crystal  symmetry  measured  theory  V/N [Å^3/atom]
FeB-type HfSi  Pnma  volume = 16.97 Å³/atom (diffraction)  vdW-DF3-opt2  16.9
jacobsite (MnFe2O4)  -  volume = 10.96 Å³/atom (diffraction)  AM05  10.3
Na2Ti2As2O  I4/mmm, #139  -  HSE06  17.9
tolbachite (CuCl2)  C2/m, #12  volume = 21.92 Å³/atom (diffraction)  PBE+D3  21.7
BeBr2  Ibam, #72  volume = 26.77 Å³/atom (diffraction)  r2SCANh  29.0
cubic CaF2  -  volume = 13.50 Å³/atom (100 K, diffraction)  LDA  12.6
IrSe2  Pnma, #62  volume = 19.35 Å³/atom (diffraction)  r2SCANh  19.6
W  Im-3m, #229  volume = 15.85 Å³/atom (diffraction)  OFR2  15.7
MnB4  P2_1/c, #14  MnB4 (C2/m): volume = 7.33 Å³/atom (diffraction)  LAK  7.3
CsYTe3O8  R-3, #148  volume = 17.48 Å³/atom (298 K, diffraction)  r2SCAN0  17.0
orpiment (As2S3)  -  volume = 23.38 Å³/atom (diffraction)  r2SCAN0  26.0
Rh2S3  Pbcn, #60  volume = 15.54 Å³/atom (diffraction)  r2SCAN  15.8